DFT results

Measurements on unstrained FePt3 (Pm-3m) find an ordered moment of 3.3 μB (for Fe, neutron diffraction). Calculations on L12 FePt3 (-1.6% biaxial strain in the (001) plane) with PBEsol+SOC (remark: not the ground state) yield an average DOS within approximately ±0.2 eV of the Fermi level of 1.139 states/eV per atom, a maximum atom-resolved spin moment of 3.135 μ_B and a maximum on-site orbital magnetic moment (absolute value) of 0.079 μ_B. Calculations on C2V2Zr (space group Immm) (on the lattice of ZrNb2C2) with rev-vdW-DF2 yield an average DOS within approximately ±0.2 eV of the Fermi level of 0.481 states/eV per atom. Calculations on As3GaIn3P (space group P4/mmm) (-1.2% biaxial strain in the (001) plane) with PBEsol+D3(BJ) yield an average DOS within approximately ±0.2 eV of the Fermi level of 0.539 states/eV per atom. With DFT-PBEsol, we obtain for Fe4CoNi3 (space group P4mm) (+3% biaxial strain in the (100) plane, other dimensions held) an average DOS within approximately ±0.2 eV of the Fermi level of 1.036 states/eV per atom, a spin polarization near the Fermi level of -54.53 %, a maximum atom-resolved spin moment of 2.602 μ_B, an E_strained − E_unstrained of 26.47 meV per atom and a mean in-plane stress σ∥ (positive = tensile) of 12.70 GPa. With BLYP, we obtain for Cd2SSnTe2 (space group Imm2) an average DOS within approximately ±0.2 eV of the Fermi level of 0.194 states/eV per atom. With rev-vdW-DF2, we obtain for CsCl-type LuZn (-2.4% biaxial strain in the (001) plane) an average DOS within approximately ±0.2 eV of the Fermi level of 0.888 states/eV per atom, an average band velocity magnitude at EF of 3.706 10⁵ m/s, an E_strained − E_unstrained of 6.266 meV per atom and a mean in-plane stress σ∥ (positive = tensile) of -2.234 GPa. Calculations on Co3Si2 (space group R-3m) with v2-sregTM yield an average DOS within approximately ±0.2 eV of the Fermi level of 0.711 states/eV per atom, a spin polarization near the Fermi level of -38.42 % and a maximum atom-resolved spin moment of 0.432 μ_B. With optB88-vdW, we obtain for 2H-tantalum(IV) sulfide (space group P63/mmc) an average DOS within approximately ±0.2 eV of the Fermi level of 0.815 states/eV per atom. Calculations on Mg3Y4Sn (space group R-3m) with DFT-r2SCAN yield an average DOS within approximately ±0.2 eV of the Fermi level of 0.679 states/eV per atom. Calculations on Ga5N4P (space group I-4m2) (-0.5% biaxial strain in the (001) plane) with WC yield an average DOS within approximately ±0.2 eV of the Fermi level of 0.046 states/eV per atom. With optB86b-vdW, we obtain for Pd7Ta (space group I4/mmm) an average DOS within approximately ±0.2 eV of the Fermi level of 0.456 states/eV per atom. With DFT (LDA), we obtain for La4P2SbSe (space group P2/m) (on the lattice of La4AsP2Se) an average DOS within approximately ±0.2 eV of the Fermi level of 0.287 states/eV per atom. With r2SCAN+SOC, we obtain for BaIn6Sn2 (space group P4/mmm) (remark: doubtful) an average DOS within approximately ±0.2 eV of the Fermi level of 0.622 states/eV per atom. With DFT-r2SCAN, we obtain for SSe3SnTi (space group Cm) an average DOS within approximately ±0.2 eV of the Fermi level of 0.243 states/eV per atom. With DFT-r2SCAN, we obtain for Co7Ni2 (space group P-31m) an average DOS within approximately ±0.2 eV of the Fermi level of 0.894 states/eV per atom, a spin polarization near the Fermi level of -70.95 %, an arithmetic mean of the Voigt and Reuss shear moduli of 98.23 GPa, a modulus of elasticity (Hill average) of 256.2 GPa, a single-crystal elastic constant C11 of 386.9 GPa and a single-crystal elastic constant C12 of 156.5 GPa. Calculations on Ba3Ga4Ge2 (space group C2/m) (+1.5% biaxial strain in the (001) plane, other dimensions held) with BEEF-vdW yield an average DOS within approximately ±0.2 eV of the Fermi level of 0.436 states/eV per atom. Calculations on MoNi2Ru3 (space group Amm2) (+2% uniaxial strain along [100]) with DFT-HSE06 (remark: doubtful: the k-mesh, or the interpolation on it, may be too coarse) yield an average DOS within approximately ±0.2 eV of the Fermi level of 0.711 states/eV per atom. Experiment gives As2PdU (P4/nmm) an ordered moment of 1.69 μB (for U, 8.7 K, neutron diffraction). Calculations on As2PdU (space group P4/nmm) with LDA+SOC yield an average DOS within approximately ±0.2 eV of the Fermi level of 1.386 states/eV per atom, a maximum atom-resolved spin moment of 0.849 μ_B and a maximum on-site orbital magnetic moment (absolute value) of 1.635 μ_B. With OFR2, we obtain for VFe6Ir (space group P4/mmm) (remark: doubtful) an average DOS within approximately ±0.2 eV of the Fermi level of 0.675 states/eV per atom, a spin polarization near the Fermi level of -4.98 % and a maximum atom-resolved spin moment of 2.613 μ_B. Calculations on Fe5Ta4V (space group P4/mmm) with WC (remark: doubtful) yield an average DOS within approximately ±0.2 eV of the Fermi level of 0.822 states/eV per atom, a spin polarization near the Fermi level of 63.03 % and a maximum atom-resolved spin moment of 1.401 μ_B. Calculations on WGe2 (space group I4/mmm) with WC yield an average DOS within approximately ±0.2 eV of the Fermi level of 0.290 states/eV per atom and an average band velocity magnitude at EF of 4.616 10⁵ m/s. With revTPSS, we obtain for Au2SbSn (space group P4/mmm) an average DOS within approximately ±0.2 eV of the Fermi level of 0.438 states/eV per atom and an average band velocity magnitude at EF of 11.51 10⁵ m/s. With MGGAC, we obtain for AlNi8 (space group I4/mmm) an average DOS within approximately ±0.2 eV of the Fermi level of 0.817 states/eV per atom, a spin polarization near the Fermi level of -59.19 % and a maximum atom-resolved spin moment of 0.588 μ_B. Calculations on AsS2Sc (space group C2/c) with DFT-HSE06 yield an average DOS within approximately ±0.2 eV of the Fermi level of 0.231 states/eV per atom.